Calculated properties

compound & space group & system & theory & remark & result & experiment \\
\hline
Si₅C₃Ge₂ & #44 & +3% uniaxial strain along [001] & LDA & - & density of states within about 0.2 eV of the Fermi level 0.149 states/eV per atom & - \\
ZrNiSi₂ & #31 & -1.5% biaxial strain in the (010) plane, other dimensions held & GGA-PBEsol & - & mean distance to the nearest neighbour 2.418 Å; shortest distance from Ni to its first shell of neighbours 2.325 Å; longest distance from Ni to its first shell of neighbours 2.569 Å & - \\
orthorhombic tridymite (silica) & #20 & -0.8% uniaxial strain along [100] & non-SCC DFTB (tight binding) & without LO-TO splitting & top optical phonon 1241 cm-1 & unstrained SiO2 (rutile (stishovite), P42/mnm): highest zone-centre phonon = 967 cm⁻¹ (Raman scattering) \\
Hf₃NbN₄ & #15 & - & PET-MAD-S 1.6 (machine-learned potential) & - & transverse speed of sound in a polycrystal 3.225 km/s; elastic Debye temperature 473.3 K & - \\
Ga₂AlSb₃ & #44 & - & SevenNet-l3i5 (machine-learned potential) & - & volume 30 Å³/atom & - \\
Sr3Cr2O6 & R-3c & - & PBE+U & - & net moment 0.0 μB/atom & - \\
CsLiTeO₄ & #82 & - & PET-MAD-S 1.6 (machine-learned potential) & - & volume 21 Å³/atom & - \\
CdZn₅S₅Se & #156 & -1.6% biaxial strain in the (10-10) plane & GGA-PBE & - & volume 21 Å³/atom & - \\
Sr₄CoWO₈ & #65 & - & r²SCAN & - & net moment 0.2 μB/atom & - \\
orthorhombic zinc silicon nitride & #33 & -1.5% uniaxial strain along [100] & GGA-PBEsol & - & volume 10 Å³/atom & - \\
gold & - & - & rev-vdW-DF2 & - & volume 18 Å³/atom & volume = 16.96 Å³/atom (diffraction) \\
MoReS4 & R3m & at 4.5 GPa & vdW-DF-cx & - & density of states within about 0.2 eV of the Fermi level 0.574 states/eV per atom & - \\